How well do first-principles methods describe LiLa4AuO8 (Cmmm)?

Volume
- calculated, DFT (PBE): 14.99 Å³/atom
- calculated, DFT-LDA: 13.23 Å³/atom
- calculated, r2SCAN+D3(BJ): 14.54 Å³/atom
- calculated, vdW-DF-cx: 13.85 Å³/atom
- calculated, DFT (PBEsol): 14.42 Å³/atom
- calculated, r2SCAN meta-GGA: 14.76 Å³/atom
- calculated, SevenNet-0+D3(BJ) (machine-learned potential): 14.04 Å³/atom
- calculated, PET-OMat-S (machine-learned potential): 14.95 Å³/atom
- experiment: 14.80 Å³/atom (diffraction)